First-principles data

Mn3N2 (I4/mmm); PBE; ΔE_f -0.3 eV per atom; vs measured: formation enthalpy = -204.2 kJ/mol, or -0.4233 eV/atom (tetragonal)
orthorhombic lithium hydroxide (Ama2); HSE06; ΔE_f -1.6 eV per atom; vs measured: LiOH (P4/nmm): formation enthalpy = -487.4 kJ/mol (powder, 298.15 K, solution calorimetry in water)
Li5BiO4 (P21/m); r2SCAN; theoretical density 4.84 g/cm3; energy above the convex hull of competing phases 58 meV/atom; energy of cohesion 3.94 eV per atom
trigonal rubidium hexafluorozirconate (P3̄m1); r²SCAN+rVV10; ΔE_f -3.7 eV per atom
orthorhombic barium ferrate (Pnma); r²SCAN+U; theoretical E_g^dir 1.94 eV
monoclinic B₂ClLaO₄ (C2), gap: HSE06, wavelength: 589, thickness: 500; an independent-particle absorption spectrum (r²SCAN, shifted to HSE06's gap); Abbe number 58.3
trigonal Bi₄Pt₃Se₃ (P31m); r²SCAN+rVV10; atomic volume 28 Å^3/atom
double perovskite Ca₂LuO₆Sb; PBE; ΔE_f -2.7 eV per atom